DFT results

| Formula | Space group | Theory | Remark | Volume [A^3/atom] | measured |
|---|---|---|---|---|---|
| tetragonal CeB4 | P4/mbm, #127 | MACE-MPA-0 (a learned potential that was trained on PBE), at its own relaxed structure and not DFT's | - | 11 | volume 10.62 Å³/atom (diffraction) |
| CuAl2-type FeGe2 | - | HSE06+D3 | - | 14 | - |
| ZnSnSb2 | I-42d | r2SCAN+D3 | - | 31 | - |
| beta-SrCN2 | - | r2SCAN+D4 | - | 17 | volume 17.12 Å³/atom (293 K, diffraction) |
| β-BeI2 | - | rev-vdW-DF2 | - | 33 | volume 33.01 Å³/atom (diffraction) |
| monoclinic CuF2 | P21/c, #14 | PET-OMATPES (a learned potential that was trained on r2SCAN), at its own relaxed structure and not DFT's | - | 11 | volume 11.57 Å³/atom (diffraction) |
| hexagonal La5Ge3 | P63/mcm, #193 | HSEsol | - | 30 | - |
| farringtonite (Mg3(PO4)2) | - | rev-vdW-DF2 | - | 12 | volume 12.24 Å³/atom (296 K, diffraction) |
| cubic CuV2S4 | Fd-3m, #227 | HSE06+D3 | - | 17 | - |
| monoclinic Na7Co2O6 | C2/c, #15 | rev-vdW-DF2 | - | 14 | volume 14.47 Å³/atom (diffraction) |
| 8H hexagonal perovskite LiBa4Ta3O12 | - | GGA-PBEsol | - | 14 | volume 13.91 Å³/atom (diffraction) |
| tetragonal CsAg5Te3 | P42/mnm, #136 | revPBE+D3 | - | 26 | volume 27.51 Å³/atom (diffraction) |
| ScMn2 Laves phase | - | LAK | - | 19 | - |
| cubic GeTe | Fm-3m, #225 | BLYP | - | 30 | volume 26.81 Å³/atom (diffraction) |
| scheelite-type BaWO4 | I41/a, #88 | GGA-PBE | - | 17 | - |
| cubic perovskite TlMnCl3 | Pm-3m, #221 | DFT-LDA | - | 22 | - |
| orthorhombic MoI2 | Cmce, #64 | r2SCAN+U+rVV10 | - | 35 | volume 34.64 Å³/atom (diffraction) |
| B1 LaP | - | r²SCAN | - | 28 | volume 27.18 Å³/atom (diffraction) |
| Na5Al3F14 | P4/mnc | vdW-DF3-opt2 | - | 12 | volume 11.63 Å³/atom (diffraction) |
| orthorhombic MgFe2O4 | Imma, #74 | PBE+U | - | 11 | MgFe2O4 (P4122): volume 9.98 Å³/atom (diffraction) |
| antifluorite Li2O | - | AM05 | - | 8 | volume 8.18 Å³/atom (diffraction) |
| monoclinic TaCl4 | C2/m, #12 | MACE-MPA-0 (a learned potential that was trained on PBE), at its own relaxed structure and not DFT's | in space group Immm | 29 | volume 24.57 Å³/atom (diffraction) |
| pyrite FeS2 | Pa-3, #205 | PBE+U | - | 18 | volume 13.24 Å³/atom (diffraction) |
| mixed-valence perovskite CsAuCl3 | - | B3LYP | - | 35 | volume 30.49 Å³/atom (diffraction) |
| D019 YAl3 | P63/mmc | GGA-PBEsol | - | 19 | - |
| orthorhombic BaTm2ZnO5 | Pnma, #62 | r²SCAN | - | 13 | volume 13.57 Å³/atom (diffraction) |
| KY(TeO3)2 | Pnma | revTPSS | - | 18 | volume 17.39 Å³/atom (298 K, diffraction) |
| CuCrO2 | R-3m | vdW-DF3-opt2 | - | 11 | volume 10.91 Å³/atom (diffraction) |
| Pb2(VO)3(SeO3)5 | Pnma | r2SCAN+rVV10 | - | 14 | volume 14.74 Å³/atom (293 K, diffraction) |
| orthorhombic KIn(TeO3)2 | Pnma, #62 | rev-vdW-DF2 | - | 16 | volume 16.01 Å³/atom (298 K, diffraction) |
| bismuthinite (Bi2S3) | Pnma, #62 | optB88-vdW | - | 26 | volume 24.91 Å³/atom (diffraction) |
| cubic perovskite BaZrO3 | - | r²SCAN | - | 15 | volume 14.73 Å³/atom (diffraction) |